Within DFT-r2SCAN, FeGa₂Sn (C222₁) is found to have an atomic volume of 18.1 Å^3/atom.

Zn₃MnVN₄ (P2₁) was studied in DFT-r2SCAN, where its atomic volume equals 12.1 Å^3/atom.

Within r²SCAN+rVV10, Y₂ScNi₂Bi₅ (I-42d) is found to have an atomic volume of 25.1 Å^3/atom.

Within revTPSS, WCoPt₂ (I4/mmm) is found to have an atomic volume of 13.9 Å^3/atom.

Fe₂(SO₄)₂(OH)₂·7H₂O (P1) was studied in r²SCAN+U+rVV10, where its atomic volume equals 8.9 Å^3/atom. Experiment gives Fe2H16S2O17 (P-1) a volume of 9.30 Å³/atom (diffraction).

Within DFT-r2SCAN, HfNbFe₃Rh (P4mm) is found to have an atomic volume of 14.6 Å^3/atom.

SrRh₂Se₄ (Pnma) was studied in DFT-r2SCAN, where its atomic volume equals 21.1 Å^3/atom.

NbFe₂ (Fd-3m) was studied in DFT-r2SCAN, where its atomic volume equals 13.7 Å^3/atom.

Within DFT-r2SCAN, YNiHfN₃ (Pnma) is found to have an atomic volume of 11.5 Å^3/atom.

WSbO₅ (P-1) was studied in r²SCAN+rVV10, where its atomic volume equals 11.5 Å^3/atom.

AlTiS₃ (C2/m) was studied in r²SCAN+rVV10, where its atomic volume equals 18.2 Å^3/atom.

Sr₂Ga₂Te₅ (R-3m) was studied in DFT-r2SCAN, where its atomic volume equals 35.9 Å^3/atom.

Within r²SCAN+rVV10, CoC (R-3m) is found to have an atomic volume of 10.3 Å^3/atom.

Within r²SCAN+rVV10, C2SO4F4 (P21/c) is found to have an atomic volume of 12.8 Å^3/atom. As measured, it has a volume of 13.80 Å³/atom (150 K, diffraction).

MgAlB₁₅C (P2₁/c) (nonmagnetic calculation) was studied in DFT-r2SCAN, where its atomic volume equals 7.8 Å^3/atom.

NbVO₄F₂ (P-1) was studied in r²SCAN+rVV10, where its atomic volume equals 11.9 Å^3/atom.